{"formula": "rhombohedral Mg₂MnWO₆", "sg": "R3", "xc": "r²SCAN+U and HSE06", "static relative permittivity": 16.3}
{"formula": "tetragonal SrBi₂O₄", "sg": "I4₁", "xc": "DFT-r2SCAN", "wavenumber of the most intense Raman band [cm-1]": 503, "percentage of the total Raman spectral area in the strongest line": 28, "scattering efficiency of the most intense Raman band [×10⁻⁹ per cm per sr]": 690, "Raman efficiency summed over all modes [×10⁻⁹ per cm per sr]": 2500, "average electronic contribution to the dielectric constant": 4.56}
{"formula": "monoclinic K₃FeO₃", "sg": "C2/m", "case": "T/K = 300", "xc": "r²SCAN+U", "κph [W/m-K]": 1.3, "lattice thermal conductivity without isotope scattering [W/m-K]": 1.3, "lattice thermal conductivity κL for 100 nm grains [W/m-K]": 1.2, "thermal diffusivity of the lattice [mm²/s]": 0.65, "CV per unit volume [MJ/(m³ K)]": 2.02, "heat-capacity-weighted anharmonic linewidth-to-frequency ratio in percent": 6.8}
{"formula": "hexagonal Ca₁₀V₆O₂₅", "sg": "P6̄", "xc": "DFT-r2SCAN", "remark": "has imaginary modes", "high-frequency dielectric constant ε∞": 3.36, "phonon contribution to the static permittivity": 6.90, "refractive index": 1.83, "n_max − n_min": 0.016, "sub-bandgap reflectance": 0.087, "optical polarizability [Å³ per formula unit]": 61.8}
{"formula": "gamma-Hf(H₂PO₄)(PO₄)·2H₂O", "xc": "r²SCAN and r²SCAN+rVV10", "remark": "signs depend on the cell's orientation", "ionic Pockels tensor component r43^ion [pm/V]": -0.77, "ionic Pockels tensor component r22^ion [pm/V]": 0.51, "ionic Pockels tensor component r52^ion [pm/V]": 0.46, "ionic Pockels tensor component r12^ion [pm/V]": -0.33, "ionic Pockels tensor component r32^ion [pm/V]": -0.27, "ionic Pockels tensor component r61^ion [pm/V]": -0.15}
{"formula": "tetragonal BaAg₂SeS", "sg": "I4cm", "xc": "r²SCAN+rVV10", "remark": "has imaginary modes", "min. phonon freq. (imag. as negative) [cm-1]": -42, "largest phonon frequency in the Brillouin zone [cm-1]": 265, "highest zone-center longitudinal optical phonon frequency [cm-1]": 265}
{"formula": "alpha-cristobalite germanium(IV) oxide", "sg": "P4₁2₁2", "xc": "DFT-r2SCAN", "remark": "signs depend on the cell's orientation", "linear EO (Pockels) coefficient r41 [pm/V]": 0.28}
{"formula": "tetragonal gadolinium orthovanadate", "sg": "I4₁/a", "xc": "DFT-r2SCAN", "orientation-averaged linear expansion coefficient α(300 K) [10⁻⁶/K]": 6.8, "mean αL (300–1000 K) [10⁻⁶/K]": 7.9, "direction-averaged linear thermal expansivity at 300 K from a full quasi-harmonic calculation [10⁻⁶/K]": 7.0, "mean Gruneisen coefficient γ(300 K)": 1.19, "(∂P/∂T)_V at 300 K [MPa/K]": 3.0, "ZPE-induced relative change in equilibrium volume [% of volume]": 0.58, "experimental value": "GdVO4 (I41/amd): linear thermal expansion coefficient 6.06 10⁻⁶/K (303 to 1173 K, high-temperature powder XRD)"}